{"formula": "Ca4 Mg1 Te5", "sg": "R-3m, rhombohedral", "case": "at p = 1.5 GPa", "xc": "PET-OMat-S+D3(BJ) (machine-learned potential)", "volume [Å³ per atom]": 29}
{"formula": "Cs1 Ga1 Se3", "sg": "Cc, monoclinic", "xc": "DD-r²SCANH", "calculated band gap [eV]": 3.6, "lab value": "Cs1 Ga1 Se3 (monoclinic, one-dimensional chains with diselenide units, P21/c): band gap 2.17 eV (powder, UV/vis diffuse reflectance)"}
{"formula": "Ga1 Pd6 W1", "sg": "P4/mmm, tetragonal", "case": "(100) in-plane biaxial strain of +2%", "xc": "r²SCAN", "density of states within about 0.2 eV of the Fermi level [states/eV per atom]": 0.652, "energy relative to the unstrained cell [meV/atom]": 8.668, "mean in-plane stress, positive in tension [GPa]": 4.495}
{"formula": "CH8N4O4Se", "sg": "P-1", "xc": "MACE-MPA-0+D3(BJ) (machine-learned potential)", "volume [Å³ per atom]": 10}
{"formula": "Ba1 Bi2 Sn1", "sg": "Cmcm, orthorhombic", "xc": "GGA-PBEsol", "volume [Å³ per atom]": 34}
{"formula": "S2 Sn1 Zn1", "sg": "P-3m1, trigonal", "xc": "GGA-PBEsol", "formation energy [eV per atom]": -0.4}
{"formula": "Hg7S2Se2Te3", "sg": "R3m", "xc": "r²SCAN", "formation energy [eV per atom]": -0.2}
{"formula": "Co1 Nb1 Pt1 Ru1", "sg": "Pmmm, orthorhombic", "case": "(001) in-plane biaxial strain of +1.5%", "xc": "BEEF-vdW", "calculated band gap [eV]": 0.0}